{"compound": "rhombohedral BiSbSe2Te", "space_group": "#160", "system": "ultrathin sheet, 2 layers", "method": "rev-vdW-DF2", "ionization potential (IP) [eV]": 5.56}
{"compound": "CaV2O6", "space_group": "C2/c", "system": "(001) surface, 11.1 Å film", "method": "MS-PBEl", "ionization potential (IP) [eV]": 6.86}
{"compound": "monoclinic Zr2TiSn2Se10", "space_group": "#12", "system": "ultrathin sheet, 2 layers", "method": "N12", "ionization potential (IP) [eV]": 5.42}
{"compound": "trigonal GeS", "space_group": "#156", "system": "ultrathin sheet, 1 layer", "expt.": "GeS (orthorhombic layered, Pnma): ionisation energy 5.74 eV (XPS)", "method": "HSE06", "remark": "doubtful", "ionization potential (IP) [eV]": 7.14}
{"compound": "Ga2Al3As5", "space_group": "Cm", "system": "(010) surface, 4.0 Å film", "method": "HSE06", "ionization potential (IP) [eV]": 5.96}
{"compound": "ZnS2C2O6F6", "space_group": "R-3", "system": "sheet, 1 layer", "method": "r2SCAN+D3(BJ)", "ionization potential (IP) [eV]": 7.98}
{"compound": "orthorhombic TlI3(001) surface", "space_group": "#62", "system": "14.4 Å film", "method": "HSE12", "ionization potential (IP) [eV]": 6.95}
{"compound": "orthorhombic Cd4ZnS5(100) surface", "space_group": "#44", "system": "8.1 Å film", "method": "r²SCAN", "ionization potential (IP) [eV]": 6.27}